{"formula": "MnCo₂Pb₃", "sg": "Cmmm, No. 65", "xc": "r²SCAN+rVV10", "atomic volume [Å^3/atom]": 20.5}
{"formula": "BeMg3Se4", "sg": "I-42m", "xc": "vdW-DF3-opt2", "atomic volume [Å^3/atom]": 23.8}
{"formula": "MgTe", "sg": "R-3m", "xc": "rev-vdW-DF2", "atomic volume [Å^3/atom]": 33.0, "lab value": "MgTe (P63mc): volume 33.00 Å³/atom (diffraction)"}
{"formula": "Hf2Pb", "sg": "I4/mcm", "xc": "PET-OMat-S (machine-learned potential)", "atomic volume [Å^3/atom]": 23.4}